MgO₂Zn [No. 8], at 6 GPa / PBE+D3(BJ) / calculated E_gap 2.09 eV; vs experiment: MgO2Zn (alloy, P63mc): band gap 4.5 eV (film)
SSn [No. 187] / PBE / calculated E_gap 0.00 eV; vs experiment: SSn (alpha-SSn, orthorhombic Pnma): band gap 1.05 eV
AuCs₃Se [No. 194], in the unit cell of Cs₃AuS / HSE06@PBE / calculated E_gap 2.35 eV
O₅SbTa [No. 107], at 3 GPa / PBE0@PBE / calculated E_gap 4.66 eV
CGe₂O₈Sn [No. 35], in the unit cell of SnGe₂SiO₈ / PBEsol (remark: doubtful: the gap is so narrow that the bands may be crossed or inverted) / calculated E_gap 0.14 eV
HfTiTe6, sheet / HSE06 / calculated E_gap 0.00 eV
In5AlP4As2 [P3m1], -3% biaxial strain in the (0001) plane / HSE06@PBE / calculated E_gap 1.06 eV
CdCu₂O₄Sn [No. 164], at 3 GPa / PBE+D3 / calculated E_gap 0.00 eV
GaAlN2 [R3m], R3m order with 38% unlike pairs / PBEsol0 / calculated E_gap 4.55 eV
Se₄VZr [No. 7], -3.6% (001) biaxial strain, out-of-plane dimension fixed / HSE06 / calculated E_gap 0.00 eV
O₂Si [No. 180], +3% (112̄0) biaxial strain, out-of-plane dimension fixed / PBEsol / calculated E_gap 5.16 eV; vs experiment: unstrained O2Si (amorphous): band gap 8.9 eV (approximate)
PtS₄Sn [No. 156], +1.6% (0001) biaxial strain, out-of-plane dimension fixed / PBE0 / calculated E_gap 1.98 eV
hexagonal Na₃Sb [No. 194] / HSE06@PBE / calculated E_gap 1.05 eV; vs experiment: band gap 1.1 eV (hexagonal, n-type photocathode)
InAlAsBi [Pmm2], -2% biaxial strain in the (100) plane / WC / calculated E_gap 0.00 eV
GeO₄Si [No. 9], +1% isotropic strain within the (100) plane / r²SCAN / calculated E_gap 5.31 eV
BiLi₂NbO₆ [No. 146] / HSE06@PBE / calculated E_gap 3.02 eV
ZnAl2PbO6 [P-6m2] / HSEsol / calculated E_gap 0.00 eV
AlGaLu₂O₆ [No. 146] / HSE06@PBE / calculated E_gap 6.41 eV
As₂Ga₃P [No. 156] / HSE06 / calculated E_gap 1.55 eV
Al₂O₆SrZr [No. 123], at 9 GPa / PBE / calculated E_gap 1.83 eV
BaCaHf₂O₆ [No. 123], in the unit cell of BaSrHf₂O₆ / PBEsol / calculated E_gap 3.60 eV
AlC₂Ta₃ MAX phase, -3% uniaxial deformation along [0001] / PBE / calculated E_gap 0.00 eV
4H-ZnS [P63mc], +1.6% biaxial strain in the (0001) plane, other dimensions held / HSE06@PBE / calculated E_gap 3.00 eV; vs experiment: unstrained ZnS (4H, P63mc): band gap 3.85 eV
Pb₂SeTe₃Zn₂ [No. 160] / PBEsol / calculated E_gap 0.72 eV